First-principles data

YSc2N3 (P-3m1, trigonal)
functional: revPBE
elastic stiffness coefficient c44: 126.8 GPa
polycrystalline Poisson's ratio ν (Hill average): 0.194
vL (polycrystal): 8.537 km/s
aggregate shear-wave velocity VS: 5.261 km/s
θD from elastic constants: 739.0 K

B2 CoAl (Pm-3m, cubic)
functional: PBEsol
remark: without LO-TO splitting
highest Γ-point phonon frequency: 341 cm⁻¹

NbSi2C3 (P3m1)
functional: SevenNet-0 (machine-learned potential)
elastic stiffness coefficient c44: 61.89 GPa
polycrystalline Poisson's ratio ν (Hill average): 0.320
vL (polycrystal): 8.271 km/s
aggregate shear-wave velocity VS: 4.254 km/s
θD from elastic constants: 625.7 K

MgS (P6_3mc, hexagonal), (0001) plane strained biaxially by -2%
functional: LDA
average electron effective mass: 0.25 m0

Fe (I4/mmm), +0.8% uniaxial strain along [100]
functional: r²SCAN
calculated electronic band gap: 0.00 eV
experiment: unstrained Fe (Im-3m): band gap 0 eV (a metal, no gap)

ordered TaGe0.5Si1.5 (Amm2, orthorhombic)
functional: SevenNet-0 (machine-learned potential)
remark: without LO-TO splitting
highest Γ-point phonon frequency: 251 cm⁻¹

ordered Sn0.5Ge0.25Si0.25O2 (P2/m, monoclinic), -3% biaxial strain in (001), no Poisson relaxation
functional: r2SCAN+D3(BJ)
strain-induced change in total energy: 34.66 meV per atom
average in-plane stress (σxx + σyy)/2 (tensile > 0): -18.66 GPa

zinc-blende BP (F-43m, cubic)
functional: r²SCAN
ρ: 2.973 g cm⁻³
mean NN distance: 1.964 Å
length of lattice vector a: 4.537 Å
mean distance between the phosphorus site and the 4 closest atoms: 1.964 Å
experiment: density 2.97 g/cm³ (cubic), a = 4.538 Å (sphalerite, 298 K, low-temperature form)

RbBiF4 (R-3m, rhombohedral), same cell size and shape as KBiF4
functional: r²SCAN
mean NN distance: 2.364 Å
mean distance between the rubidium site and the 8 closest atoms: 2.767 Å

Co3Ge2Se2 (R-3m), +2.4% uniaxial strain along [0001]
functional: PBEsol
length of lattice vector a: 5.110 Å
unit-cell edge length c: 13.39 Å
ρ: 7.899 g cm⁻³
mean NN distance: 2.356 Å
minimum first-shell coordination distance d_min of Co: 2.253 Å
first-shell Co bond distance (max.): 2.253 Å

TiVO4 (Pnc2, orthorhombic), ε_[001] = -2%, uniaxial
functional: r²SCAN
electron spin polarization in an energy window around EF: 99.96 %

Ni3Sb (Pm-3m, cubic)
functional: PBEsol
volume: 12.5 Å3/atom
experiment: Ni3Sb (Pmmn): volume 13.02 Å³/atom (diffraction)